With DFT (PBE), we obtain for B2 GaCo [Pm-3m] a volume of 12.1 Å³/atom. As measured, it has a volume of 11.98 Å³/atom (diffraction).
Calculations on LaIn₃ [Pm-3m] with PET-OMAD-S (machine-learned potential) yield an elastic constant C44 of 30.32 GPa, a Poisson's ratio (Hill average) of 0.297, a longitudinal speed of sound in a polycrystal of 3.495 km/s, a transverse speed of sound in a polycrystal of 1.879 km/s and an elastic Debye temperature of 210.9 K. Experimentally, LaIn3 (Pm-3m) has a Debye temperature of 168.5 K (calorimetric, from lattice specific heat above 20 K).
Calculations on Cd₄YSbO₄ [P4/mmm] with hybrid DFT (HSE06) yield a computed band gap of 0.58 eV.
With r2SCAN+rVV10, we obtain for TiMo2TaTe8 [Pmm2] a density of states within about 0.4 eV of the Fermi level of 0.554 states/eV per atom.
With revPBE, we obtain for gamma-germanium(IV) nitride [Fd-3m] a computed smallest direct gap of 2.298 eV.
With DFT (PBEsol), we obtain for 2H-copper(I) aluminate a mean electron effective mass of 0.67 m_e.
With DFT (PBEsol), we obtain for Cd₄SSe₃ [Cm] (uniaxial [010] strain of +2%) a lattice constant a of 15.60 Å, a lattice constant b of 4.336 Å, a lattice constant c of 7.287 Å, a density of 5.472 g/cm³, a mean distance to the nearest neighbour of 2.580 Å and a shortest distance from Cd to its first shell of neighbours of 2.536 Å.
Calculations on alpha-trisilicon tetranitride [P31c] ((10-10) plane strained biaxially by -2.4%, remaining dimensions unchanged) with GFN1-xTB (tight binding) yield an energy relative to the unstrained cell of 19.15 meV/atom and a mean in-plane stress, positive in tension of -11.68 GPa.